Calculated properties

| Compound | Symmetry | System | experiment | Theory | Remark | EA [eV] |
|---|---|---|---|---|---|---|
| PbSnTe₂ (11-20) | R-3m, no. 166 | 4.5 Å thick layer | - | GGA-PBE | - | 3.63 |
| GaN (10-10) | - | 5.5 Å thick layer | electron affinity = 4.06 eV ((10-10) face, scanning tunnelling spectroscopy in vacuum) | LDA | - | 3.96 |
| Ga₂LiNaTe₄ (100) | I-4, no. 82 | 16.9 Å thick layer | - | HSE06@PBE | - | 3.54 |
| Si₅Sn (11-20) | P3m1, no. 156 | film thickness: 4.0 Å, termination: H | - | GGA-PBEsol | - | 3.10 |
| Hf₂S₈SnTi | P2/m, no. 10 | 2D sheet, 2 monolayers | - | revPBE | - | 5.75 |
| P₂PtSe₆Sn | C2, no. 5 | 2D sheet, layer number N = 1 | - | HSE06@PBE | - | 4.29 |
| AlAs₄Ga₃ (11-20) | P3m1, no. 156 | 6.0 Å thick layer | - | HSE06+D3(BJ) | - | 4.28 |
| Ag₂BrCl₂Li (11-20) | P3m1, no. 156 | 7.7 Å thick layer | - | GGA-PBE | - | 3.95 |
| S₃SeSn₂ | Pm, no. 6 | 2D sheet, layer number N = 1 | - | PBE+D3(BJ) | doubtful | 5.33 |
| Ga₂GeO₇Si (010) | Cm, no. 8 | 8.2 Å thick layer | - | GGA-PBE | - | 4.74 |
| rock-salt MgS (001) | Fm-3m, no. 225 | 7.8 Å thick layer | - | LDA | - | 3.40 |
| Br₆SnZn | - | 2D sheet | - | HSEsol | - | 5.06 |